DFT results

## Hg<sub>3</sub>Hf<sub>6</sub>N<sub>4</sub> (R-3m)
r²SCAN results
formation energy from the elements: -1.20 eV atom⁻¹

## YbAgGa<sub>2</sub> (Pnma), (210)-oriented surface
r²SCAN results
remark: on (210), nearest to Ag and Ga
dissociation barrier of adsorbed H<sub>2</sub> (r2SCAN): 0.56 eV
dissociative adsorption barrier of gas-phase H<sub>2</sub> (r2SCAN): 0.38 eV
E<sub>ads</sub>(dissociated H<sub>2</sub>, adjacent fragments, r2SCAN): -0.45 eV
TS energy for H<sub>2</sub> bond scission calculated with the r2SCAN meta-GGA: 0.38 eV

## KSc<sub>21</sub>Te<sub>32</sub> (P2/m)
r2SCAN+rVV10 results
bulk elastic modulus: 41 GPa

## BaZn(PO<sub>4</sub>)F (P1)
r²SCAN results
shear modulus of elasticity: 18 GPa
Young's modulus: 50 GPa

## FeNi<sub>6</sub>Si (P4/mmm)
r²SCAN results
maximum local magnetic moment: 3.24 Bohr magnetons
μ_0M_s: 0.85 T
absolute DOS spin polarization at E<sub>F</sub>: 58 %
magnetic energy difference ΔE = E<sub>other</sub> − E<sub>FM</sub> (lowest-energy other order): 7 meV per magnetic atom

## cubic perovskite rubidium tantalate
HSE06 results
formation energy from the elements: -2.63 eV atom⁻¹

## 2H-LiNbS2 (P63/mmc), (0001) surface, against: TiO2
r2SCAN+rVV10 results
semi-local DFT ionization potential (IP): 1.73 eV
semilocal EA: 0.92 eV

## BiAlTeO<sub>6</sub> (P312)
HSE06 results
calculated minimum direct band gap: 4.01 eV

## Ga<sub>2</sub>AlN<sub>3</sub> (I-4m2)
HSE06 results
calculated minimum direct band gap: 3.72 eV
calculated band-gap energy (incl. SOC): 3.71 eV
measured: Ga2AlN3 (alloy, P63mc): band gap 4.09 eV (film, photoluminescence peak)

## Zr<sub>3</sub>Ta<sub>2</sub>Ga<sub>3</sub>C (Cmcm), (001)-oriented surface
r²SCAN results
surface energy per unit area: 1.80 J/m2

## HgIn<sub>2</sub>Se<sub>4</sub> (mercury indium selenide) (Fd-3m)
r2SCAN+rVV10 results
magnetic moment per atom: 0.00 μB/atom

## CaY<sub>3</sub>MgInSe<sub>8</sub> (Pmn2<sub>1</sub>)
r2SCAN+rVV10 results
crystallographic density D<sub>x</sub>: 4.48 g cm⁻³
decomposition energy (negative if stable): 23 meV atom⁻¹
atomisation energy per atom: 4.77 eV atom⁻¹

## NaSr<sub>7</sub>Zn<sub>8</sub>O<sub>16</sub> (Cm)
r²SCAN results
remark: the magnetic order is undecided
magnetic moment per atom: 0.02 μB/atom

## Mg<sub>2</sub>WMoN<sub>4</sub> (Pbcm)
r²SCAN results
atomic volume: 9.7 A^3/atom

## TlScW2O8 (P-3m1)
r2SCAN+rVV10 results
atomic volume: 17.8 A^3/atom

## Sc<sub>2</sub>Ti<sub>3</sub>Ge<sub>4</sub> (Pnma), (120)-oriented surface
r²SCAN results
surface energy per unit area: 1.66 J/m2